Simulation summary

formula; symmetry; case; method; remark; result; lab value
C14 TiZn2; P63/mmc; ε_biax = -3% in the (0001) plane; optB86b-vdW; doubtful; density of states within about 0.4 eV of the Fermi energy 1.087 states/eV per atom; -
Mo2SeTe3; P3m1; -; PBE+D3(BJ); -; lowest optical phonon frequency at Γ (imaginary shown as negative) 30.89 1/cm; -
tetragonal zirconium dioxide; -; -; LDA; doubtful; volume 10.8 Å³/atom; volume = 11.13 Å³/atom (diffraction)
SrCaW2O8; I-4; at 15 GPa; r²SCAN; -; volume 12.0 Å³/atom; -
InCrO3 (indium chromium oxide); Pna21; -; PBE; -; "reciprocal of the direction-averaged inverse hole effective mass 2.522 m₀; maximum local spin moment 2.813 μ_B"; InCrO3 (Pnma): ordered moment = 2.5 μB (for Cr, at 1.5 K, by neutron diffraction, on a polycrystal)
PbHgTe2 (lead mercury telluride); P3m1; -; PBE; -; reciprocal of the direction-averaged inverse hole effective mass 0.479 m₀; -
WZ gallium(III) arsenide; -; -; LDA; -; volume 22.1 Å³/atom; GaAs (F-43m): volume = 22.59 Å³/atom (diffraction)
GeBiSb3S7; P3m1; -; rev-vdW-DF2; -; average electron effective mass 0.23 m₀; -